Calculated properties

monoclinic NpBa2Na3O6 [C2/m, monoclinic] by r2SCAN meta-GGA → net spin moment 0.17 μB/atom
BiMnInO6 [P-31c] by r²SCAN+U → net spin moment 0.00 μB/atom
orthorhombic Sn5Cu2Yb4 [Pmmn, orthorhombic] by r2SCAN meta-GGA → net spin moment 0.00 μB/atom
orthorhombic Ga2InCa8 [Immm, orthorhombic] by r2SCAN meta-GGA → net spin moment 0.05 μB/atom
monoclinic Mg2PuCe6 [C2/m, monoclinic] by r2SCAN meta-GGA → net spin moment 0.42 μB/atom
hexagonal Fe3HfGe2 [P6_3/mmc, hexagonal] by r2SCAN meta-GGA → net spin moment 0.00 μB/atom
FeNi2 [Cmcm] by r2SCAN meta-GGA → net spin moment 1.47 μB/atom; vs measured: FeNi2 (alloy, Fm-3m): saturation moment per atom = 1.444 μB (2 K, SQUID)
orthorhombic Fe5Y2Si4 [Fmmm, orthorhombic] by r2SCAN meta-GGA → net spin moment 0.23 μB/atom
BaCoC [Pnma] by r2SCAN meta-GGA → net spin moment 0.00 μB/atom
triclinic V2Fe3P6O24Te [P1, triclinic] by r²SCAN+U → net spin moment 0.00 μB/atom
U2PuO6 [Immm] by r²SCAN+U → net spin moment 0.89 μB/atom
orthorhombic CrRb2Br2Cl2 [Cmce, orthorhombic] by r²SCAN+U+rVV10 → net spin moment 0.57 μB/atom
rhombohedral ordered RbMg0.5Hg1.5F6 [R-3m, rhombohedral] by r2SCAN meta-GGA → net spin moment 0.11 μB/atom
ilmenite-type manganese metagermanate by r²SCAN+U → net spin moment 0.00 μB/atom
rhombohedral VSc6O12 [R-3, rhombohedral] by r2SCAN meta-GGA → net spin moment 0.05 μB/atom
tetragonal Y4GeBi2 [I-42d, tetragonal] by r²SCAN+rVV10 → net spin moment 0.28 μB/atom
C5H4CuO4 [P41212] by r²SCAN+rVV10 → net spin moment 0.00 μB/atom
V6Ru5Pt [Cmmm] by r2SCAN meta-GGA → net spin moment 0.57 μB/atom
cubic InFe6Y12 [Im-3, cubic] by r2SCAN meta-GGA → net spin moment 0.47 μB/atom
cubic Cr2NiS4 [Fd-3m, cubic] by r2SCAN meta-GGA → net spin moment 0.57 μB/atom
tetragonal Fe4VZr3 [P4/mmm, tetragonal] by r2SCAN meta-GGA → net spin moment 0.39 μB/atom
monoclinic Ir3Co7 [C2/m, monoclinic] by r2SCAN meta-GGA → net spin moment 1.64 μB/atom
monoclinic RuGaO4 [P2_1/c, monoclinic] by r2SCAN meta-GGA → net spin moment 0.00 μB/atom
monoclinic MoNa5O5 [C2/m, monoclinic] by r²SCAN+U → net spin moment 0.00 μB/atom